First-principles data

[MACE-MPA-0+D3(BJ) (machine-learned potential)] LiIO3 (lithium iodate) (space group P6_3), under biaxial strain of +1% in the (0001) plane: volume per atom = 13.1 Å³ per atom [measured: unstrained LiIO3 (P63): volume = 13.44 Å³/atom (diffraction)]
[RPBE] HfZrBi2Br2, isolated sheet: E_vac − EF = 4.12 eV
[DFT-PBEsol] Pb2SnHfO6 (space group P4/mmm), on the lattice of Pb2SnTiO6: nearest-neighbor distance averaged over all atoms = 2.159 Å, average distance from the Hf site to its 6 nearest neighbors = 2.005 Å
[GFN1-xTB (tight binding)] ordered Ge0.625Si0.375 (space group P3m1), under uniaxial strain of -0.8% in the [11-20] direction: volume per atom = 23.2 Å³ per atom
[DFT (LDA)] GeSb2Se2Te2, isolated sheet, ε_biax = +2.4% in plane: computed direct band gap = 0.368 eV
[DFT-r2SCAN] Cu2InAlO4 (space group C2/m): computed direct band gap = 1.502 eV
[DFT-PBEsol] MnCoPdFe (space group P4mm): magnetization M = 2.08 μ_B/atom
[DFT-PBEsol] SnTiO2Te (space group Pmm2): mean density of states in a window of roughly ±0.2 eV centred on EF = 0.092 states/eV per atom
[rVV10] RbKAl2F8 (space group Cmmm) (remark: without LO-TO splitting): ω_max(Γ) = 637 cm-1
[DFT (LDA)] Pt5NiGe2Si2 (space group Cm): lattice parameter a = 11.93 Å, unit-cell parameter b = 3.328 Å, c = 7.352 Å, crystallographic density Dx = 14.06 g cm⁻³, nearest-neighbor distance averaged over all atoms = 2.437 Å, β (conventional cell) = 90.32 deg
[PBE+D3(BJ)] BiSb3SeTe5 (space group R3m), +3% strain along [1-100], no Poisson relaxation: strain energy Es = 6.611 meV per atom, uniaxial normal stress (compression negative) = 2.207 GPa
[HSE06@PBE] Zn2CdO3 (space group Cmc2_1), +3% (001) biaxial strain, out-of-plane dimension fixed: computed bandgap = 1.75 eV
[GLLB-SC] ordered Si0.25Ge0.75O2 (space group Immm): computed bandgap = 3.87 eV
[HSE06@PBE] ordered GaP0.375As0.625 (space group Amm2): computed bandgap = 1.72 eV
[DFT-PBEsol] Li4OI2 (space group I4/mmm) (remark: without LO-TO splitting): ω_max(Γ) = 568 cm-1
[HSE06@PBE] GaAl3Sb2As2 (space group Pm), +2% strain along [010], no Poisson relaxation: computed direct band gap = 0.924 eV
[DFT-PBEsol] Sn2CGe (space group Cm): enthalpy of formation = 0.55 eV/atom
[revTPSS] SiN2O7 (space group P63/m) (remark: doubtful): mean density of states in a window of roughly ±0.4 eV centred on EF = 0.376 states/eV per atom
[PET-OMat-S (machine-learned potential)] MnCoNi6 (space group P4/mmm), under uniaxial strain of +3% in the [001] direction: volume per atom = 11.2 Å³ per atom
[GFN1-xTB (tight binding)] SiC (silicon carbide) (space group P3m1): mean density of states in a window of roughly ±0.2 eV centred on EF = 0.198 states/eV per atom
[DFT (LDA)] GaSb (space group F-43m), on the lattice of InSb: nearest-neighbor distance averaged over all atoms = 2.798 Å, average distance from the Ga site to its 4 nearest neighbors = 2.798 Å
[PET-MAD-S 1.6 (machine-learned potential)] wurtzite magnesium oxide (space group P6_3mc): volume per atom = 11.8 Å³ per atom [measured: MgO (Fm-3m): volume = 9.34 Å³/atom (300 K, diffraction)]
[PET-OMat-S (machine-learned potential)] MnNi2TiO6 (space group R3): bulk modulus = 174 GPa
[GW (G0W0 from PBE)] ordered Hf0.25Ti0.75O2 (space group Cm): computed bandgap = 4.63 eV
[DFT-PBE] In2PAs (space group Pmn21), -0.5% uniaxial strain along [100]: longest In–X distance (X = first-shell neighbor) = 2.668 Å, average lateral strain = 0.133 %
[DFT-PBEsol] FePt (iron platinum) (space group P-6m2), pressure: 8 GPa: volume per atom = 13.1 Å³ per atom [measured: FePt (P4/mmm) at ambient pressure: volume = 13.80 Å³/atom (diffraction)]
[PET-OMAD-S (machine-learned potential)] PtPdSi2 (space group Pmn2_1), under uniaxial strain of -4.5% in the [100] direction: volume per atom = 14.6 Å³ per atom
[DFT (LDA)] SbBP2 (space group P3m1): mean density of states in a window of roughly ±0.4 eV centred on EF = 0.270 states/eV per atom
[DFT-PBE] Zn2SSe (space group P3m1), +1% biaxial strain in the (0001) plane: directional harmonic mean hole mass ⟨1/mh*⟩⁻¹ = 0.318 mₑ, strain energy Es = 1.725 meV per atom, half-trace of the in-plane stress tensor (compression negative) = 1.250 GPa
[DFT-PBEsol] Cu2TiWO6 (space group R-3), with the lattice vectors of Cu2ZrWO6: nearest-neighbor distance averaged over all atoms = 1.985 Å, average distance from the Ti site to its 6 nearest neighbors = 2.036 Å
[DFT-r2SCAN] Si5C3Ge2 (space group Imm2) (remark: doubtful: it includes the strain energy of another functional's geometry): enthalpy of formation = 0.55 eV/atom
[MACE-MPA-0 (machine-learned potential)] TaW2Co2 (space group I4/mmm): G_VRH = 82.84 GPa, VRH-averaged elastic modulus E = 224.1 GPa, elastic modulus C11 = 336.5 GPa, elastic modulus C12 = 244.8 GPa, elastic modulus C13 = 186.1 GPa, elastic modulus C33 = 373.0 GPa